Within GGA-PBE, SnGe2SeTe2 in Imm2, orthorhombic (+3.6% equibiaxial strain in (001)) is found to have a V/N of 29.7 Å^3/atom.
SnTi2PbO6 in Fm-3m, cubic was studied in GGA-PBE, where its V/N equals 12.4 Å^3/atom.
CuTa in C2/m, monoclinic was studied in optB88-vdW, where its V/N equals 15.3 Å^3/atom.
Within GGA-PBEsol, BiAlO3 in I4/mcm is found to have a V/N of 10.7 Å^3/atom.
In experiments on LuH2 (Fm-3m), the volume is 10.62 Å³/atom (diffraction). Within SevenNet-l3i5 (machine-learned potential), fluorite-type LuH2 in Fm-3m is found to have a V/N of 10.6 Å^3/atom.
Within SevenNet-l3i5 (machine-learned potential), GaAl2InN3Sb in P1, triclinic is found to have a V/N of 16.3 Å^3/atom.
Within GGA-PBE, Ti2GeSi in P4/mmm, tetragonal (external pressure of 8 GPa) is found to have a V/N of 14.4 Å^3/atom.
Within GGA-PBEsol, B5P3As2 in R3m, rhombohedral is found to have a V/N of 12.4 Å^3/atom.
In experiments on unstrained PrN (Fm-3m), the volume is 16.93 Å³/atom (diffraction). Within GGA-PBEsol, praseodymium mononitride (PrN) in Fm-3m, cubic (-0.5% equibiaxial strain in (001)) is found to have a V/N of 15.3 Å^3/atom.
Experiment gives InNi2 (P63/mmc) a volume of 13.56 Å³/atom (diffraction). Within GGA-PBE, hexagonal InNi2 in P6_3/mmc, hexagonal is found to have a V/N of 14.2 Å^3/atom.
MgLi in P-6m2, hexagonal was studied in MEAM (force field), where its V/N equals 21.0 Å^3/atom.
Within DFT-LDA, BiSbSeTe2 in R3m is found to have a V/N of 29.7 Å^3/atom.